DFT results

Measurements on Mn3O4 (I41/amd) find a volume of 11.25 Å³/atom (295 K, diffraction).
Q: What does DFT-PBEsol give for Mn3O4 in No. 141 (remark: not the ground state)?
A: The volume is 11.1 Å3/atom.

Q: What does PBE0@PBE give for Li2NbBiO6 in No. 146?
A: The calculated direct gap Eg,dir is 3.581 eV.

Task: estimate the optB88-vdW result for Y3C2Br in No. 164 (+1.5% biaxial strain in the (0001) plane).
Answer: strain energy per atom 5.865 meV per atom and ⟨σ∥⟩ (tension positive) 3.126 GPa

Q: What does DFT-PBE give for EuMnO2 in No. 166 (-1% biaxial strain in the (0001) plane) (remark: not the ground state; doubtful)?
A: The N(E) within ~0.2 eV of EF is 0.846 states/eV per atom and the near-EF spin polarization is 64.41 %.